First-principles data

MACE-MPA-0 (machine-learned potential) predicts that C1 N3 Ti4 (Pmmm) (under 6 GPa) has an atomic volume of 9.5 A^3/atom.

MACE-MPA-0+D3(BJ) (machine-learned potential) predicts that Ba1 Ca1 O6 Zr2 (P4/mmm) has an atomic volume of 14.7 A^3/atom.

GFN1-xTB (tight binding) gives CSi2 (Cm) an atomic volume of 14.3 A^3/atom.

Measurements on unstrained Ag3Sb (Pmm2) find a volume of 18.69 Å³/atom (diffraction). PET-OMAD-S (machine-learned potential) gives dyscrasite (Ag₃Sb) (Pmm2) (biaxially strained by +0.5% in the (001) plane) an atomic volume of 18.9 A^3/atom.

PBE+D3 predicts that ordered In₀.₅Ga₀.₅S (P-3m1) (biaxially strained by +1.5% in the (0001) plane) has an atomic volume of 24.8 A^3/atom.

Measurements on Al2 Cu1 (I4/mcm) at ambient pressure find a volume of 14.96 Å³/atom (diffraction). EAM (force field) predicts that Al2 Cu1 (I4/mmm) (under 12 GPa) has an atomic volume of 12.6 A^3/atom.

GGA-PBEsol gives Au3 Co3 Mn2 (P-4m2) an atomic volume of 13.5 A^3/atom.

PET-OMAD-S (machine-learned potential) predicts that Al1 Ga1 Li2 O4 (P2/m) (under 7.5 GPa) has an atomic volume of 8.0 A^3/atom.